Computed values

Experimentally, NaCl (Fm-3m) has a = 5.64 Å (cubic). rock-salt NaCl in Fm-3m was studied in revPBE, where its lattice parameter a equals 5.825 Å.
Experiment gives Cu2NiSn (Fm-3m) a = 5.964 Å (diffraction). L21 Cu2NiSn was studied in LAK, where its lattice parameter a equals 6.125 Å.
As measured, Rb2TeBr6 (Fm-3m) has a = 10.713 Å (X-ray diffraction). vacancy-ordered double perovskite Rb2TeBr6 was studied in vdW-DF-cx, where its lattice parameter a equals 10.740 Å.
Pb2O3 in P21/c was studied in PBE0, where its lattice parameter a equals 7.606 Å, its b-axis lattice constant equals 5.649 Å, its lattice constant c equals 7.875 Å and its unit-cell angle β equals 112.93 °.
In experiments on PtHg2 (P4/mmm), a = 4.675, c = 2.918 Å (PtHg2 type, tetragonal). PtHg2 in P4/mmm was studied in PBE+D3, where its lattice parameter a equals 4.744 Å and its lattice constant c equals 2.959 Å.
TeCl4 in C2/c was studied in RPBE (remark: it relaxed far from the starting structure), where its lattice parameter a equals 19.349 Å, its b-axis lattice constant equals 11.237 Å, its lattice constant c equals 18.284 Å and its unit-cell angle β equals 111.62 °.
As measured, PrB6 (Pm-3m) has a = 4.121 Å (CaB6 type). PrB6 in Pm-3m was studied in BEEF-vdW, where its lattice parameter a equals 4.145 Å.
Experiment gives SrIn2O4 (Pnma) a = 9.809, b = 3.265, c = 11.449 Å (diffraction, on the paper's own axes). calcium ferrite-type SrIn2O4 was studied in DFT-LDA, where its lattice parameter a equals 9.693 Å, its b-axis lattice constant equals 3.243 Å and its lattice constant c equals 11.383 Å.
Measurements on LaPdBi (F-43m) find a = 6.82 Å. LaPdBi in F-43m was studied in revPBE, where its lattice parameter a equals 7.003 Å.
Experimentally, NiCO3 (R-3c) has a = 4.598, c = 14.723 Å (calcite type, 299 K, X-ray diffraction). gaspéite (NiCO3) was studied in GGA-PBE, where its lattice parameter a equals 4.635 Å and its lattice constant c equals 14.882 Å.
When PdS (P42/m) is measured, a = 6.43, c = 6.63 Å (tetragonal). Within OFR2, vysotskite (PdS) in P42/m is found to have a lattice parameter a of 6.438 Å and a lattice constant c of 6.616 Å.
In the lab, CsF (Fm-3m) shows a = 6.02 Å (NaCl structure, 293 K). rock-salt CsF in Fm-3m was studied in optB86b-vdW, where its lattice parameter a equals 5.988 Å.